At the GGA-PBEsol level, ordered Cs0.5Rb0.5O (Imm2, #44) shows a mean atomic volume of 24 Å³/atom. According to GGA-PBE, Al2 As2 In1 P1 (Imm2, #44) has a mean atomic volume of 24 Å³/atom. At the EAM (force field) level, Al3 Cu2 (R-3m, #166) shows a mean atomic volume of 13 Å³/atom. At the SevenNet-l3i5+D3(BJ) (machine-learned potential) level, hexagonal germanium dioxide shows a mean atomic volume of 14 Å³/atom. When it is measured, the volume is 13.54 Å³/atom (298 K, diffraction).